First-principles data

monoclinic WTe3 (P21/c, monoclinic); r2SCAN+rVV10; elastic constant (C46): -14.0 GPa
monoclinic La5Ta2O12 (C2/m, monoclinic); r²SCAN; elastic constant (C46): 6.2 GPa
C3H5N5O6 (P-1); r2SCAN+rVV10; elastic constant (C45): 0.5 GPa; elastic constant (C46): 3.9 GPa; elastic constant (C56): 5.7 GPa
orthorhombic TbPd2Si (Pnma, orthorhombic); r²SCAN; elastic constant (C11): 187 GPa; elastic constant (C12): 112 GPa; elastic constant (C13): 103 GPa; elastic constant (C22): 236 GPa; elastic constant (C23): 95.1 GPa; elastic constant (C33): 191 GPa
triclinic OsC6N4H8Cl4 (P-1, triclinic); r2SCAN+rVV10; elastic constant (C44): 10.0 GPa; elastic constant (C55): 13.2 GPa; elastic constant (C66): 5.5 GPa; elastic constant (C14): 2.3 GPa; elastic constant (C15): -0.5 GPa; elastic constant (C16): -1.9 GPa
monoclinic ZnIn2Ga3 (Cm, monoclinic); r²SCAN; elastic constant (C11): 86.7 GPa; elastic constant (C12): 49.2 GPa; elastic constant (C13): 40.4 GPa; elastic constant (C22): 75.2 GPa; elastic constant (C23): 28.4 GPa; elastic constant (C33): 89.2 GPa
Pd5Te6 (C2/m); r²SCAN; elastic constant (C11): 84.4 GPa; elastic constant (C12): 44.4 GPa; elastic constant (C13): 50.2 GPa; elastic constant (C22): 94.4 GPa; elastic constant (C23): 54.0 GPa; elastic constant (C33): 70.0 GPa
rutile (titanium dioxide); r²SCAN; elastic constant (C11): 291 GPa; elastic constant (C12): 198 GPa; elastic constant (C13): 165 GPa; elastic constant (C33): 517 GPa; elastic constant (C44): 128 GPa; elastic constant (C66): 237 GPa [measured: C11 266 GPa (rutile, single crystal), C12 176 GPa (rutile, single crystal, 293 K), C13 149 GPa (rutile, single crystal, 293 K), C33 484 GPa (single crystal, 300 K), C44 124.43 GPa (rutile, single crystal, 298 K), C66 188.6 GPa (rutile, single crystal)]